Computed values

RhCuAl4 [I422], Zn substituting for Al, 1 in 16; DFT-PBE; density of states within about 0.4 eV of the Fermi level: 0.420 states/eV per atom
Mg2GeSiN4 [No. 7], neutral N vacancy (V(N)) (site 3 of 4), supercell of 32 atoms; revTPSS; net spin moment of the cell: 1 μB; largest spin moment on one atom: 0.145 μB
Li3Cd [No. 221]; MACE-MPA-0 (machine-learned potential); formation energy: -0.17 eV per atom
ordered AlAs0.75P0.25 [No. 215]; PET-MAD-S 1.6+D3(BJ) (machine-learned potential); longitudinal speed of sound in a polycrystal: 6.124 km/s; transverse speed of sound in a polycrystal: 3.504 km/s; elastic Debye temperature: 413.8 K
PtAs [P63/mmc], (11-20) surface, 5.8 Å film; r2SCAN+rVV10 (remark: doubtful); density of states within about 0.4 eV of the Fermi level: 0.508 states/eV per atom
YCI, Sc dopant on an Y site (Sc(Y)) in a sheet, substituted fraction x = 1/8; RPBE (remark: doubtful: it includes the strain energy of another functional's geometry); substitution energy: 0.48 eV
B27 titanium monosilicide(010) slab, 7.2 Å thick layer; DFT-PBEsol; surface energy: 2.18 J/m²
TiRuGe(001) slab [No. 129], 12.1 Å thick layer; DFT-PBEsol; work function: 3.92 eV
Hf2ZrSe3Te3 [Cm], sheet, 2 layers; r2SCAN+rVV10; cleavage energy: 0.31 J/m²
InGa2Se3 [No. 156], neutral In vacancy (V(In)) (site 2 of 2), 36-atom supercell, elemental reference states; PBE+D3(BJ); formation energy: 2.29 eV
Co2GeSi [P21], (100) surface, 4.5 Å film; DFT-PBE; work function: 4.32 eV
LiCoAs(100) slab [No. 129], 9.4 Å thick layer; WC; density of states within about 0.2 eV of the Fermi level: 0.647 states/eV per atom
CdZn5S5O [No. 156]; DFT (LDA); shear modulus (Hill average): 21.27 GPa; Young's modulus (Hill average): 58.96 GPa; elastic constant C11: 106.9 GPa; elastic constant C12: 80.93 GPa; elastic constant C13: 59.80 GPa; elastic constant C33: 165.0 GPa
ordered Mg2Si0.5Ge0.5 [No. 123]; PET-MAD-S 1.6 (machine-learned potential); volume: 21.3 Å³ per atom
HfNi3(0001) slab [No. 194], 12.9 Å thick layer; RPBE (remark: doubtful); density of states within about 0.2 eV of the Fermi level: 0.361 states/eV per atom
Zn3SSeTe(010) slab [No. 8], 4.1 Å thick layer; HSE06@PBE; ionization potential: 6.45 eV
ordered Mg0.25Zn0.75O [No. 156], Cu dopant on a Mg site (Cu(Mg)), substituted fraction x = 1/4; DFT-r2SCAN; substitution energy: 5.10 eV
Ruddlesden-Popper rubidium tetrachlorocadmate(100) slab, 10.4 Å thick layer; DFT-PBE; ionization potential: 6.30 eV
L12 AuCu3(111) slab [No. 221], 6.5 Å thick layer; revPBE; work function: 4.58 eV
TaWS2Te2 [No. 8]; PET-OMAD-S (machine-learned potential) (remark: doubtful: it includes the strain energy of another functional's geometry); formation energy: -0.59 eV per atom
CsAlO2 [I41/amd], Si substituting for Al, under -1% of biaxial strain in the (001) plane, 1 in 8; DFT-PBEsol; lattice constant a: 5.685 Å; lattice constant c: 8.190 Å; mean distance from the doped site to its 4 nearest neighbours: 1.645 Å; change in volume per atom: -0.506 %
2H-WSe2 [P63/mmc], under +0.8% of biaxial strain in the (0001) plane; PBE+D3(BJ); lattice constant a: 3.307 Å; lattice constant c: 12.73 Å [experimental value: unstrained WSe2 (2H hexagonal, P63/mmc): a = 3.282, c = 12.96 Å (quoted from earlier work)]
hcp silver(0001) slab [No. 194], 14.4 Å thick layer; SCC-DFTB (tight binding); density of states within about 0.2 eV of the Fermi level: 0.360 states/eV per atom
LaRu2Al2B [No. 123], C dopant on a B site (C(B)), 25% C doping; DFT (LDA); density of states within about 0.4 eV of the Fermi level: 0.396 states/eV per atom
InBNSb [No. 160], O dopant on a N site (O(N)), substituted fraction x = 1/7; MACE-MPA-0 (machine-learned potential); substitution energy: -2.49 eV
ordered InSe0.5S0.5(100) slab [No. 31], 4.0 Å thick layer; DFT-PBEsol; surface energy: 0.17 J/m²
Hf2VC3(100) slab [No. 12], 13.5 Å thick layer; DFT-PBE; surface energy: 1.44 J/m²
ordered Hf0.5Ti0.5O2(010) slab [No. 11], 7.7 Å thick layer; optB88-vdW (remark: doubtful: it includes the strain energy of another functional's geometry); surface energy: 0.63 J/m²
scandium oxide [No. 60]; DFT-PBEsol (remark: doubtful); hole mass (harmonic mean over directions): 1.348 m_e
AgCu3O2 [No. 166]; MACE-MPA-0 (machine-learned potential); elastic constant C44: 2.42 GPa; Poisson's ratio (Hill average): 0.465; longitudinal speed of sound in a polycrystal: 3.533 km/s; transverse speed of sound in a polycrystal: 0.902 km/s; elastic Debye temperature: 125.6 K
ordered Sr0.5Ca0.5H2 [No. 26]; BLYP+D3(BJ); theoretical band gap: 3.39 eV
ordered CaCl1.5Br0.5(11-20) slab [No. 187], 4.7 Å thick layer; revPBE+D3(BJ) (remark: doubtful: it includes the strain energy of another functional's geometry); surface energy: 0.19 J/m²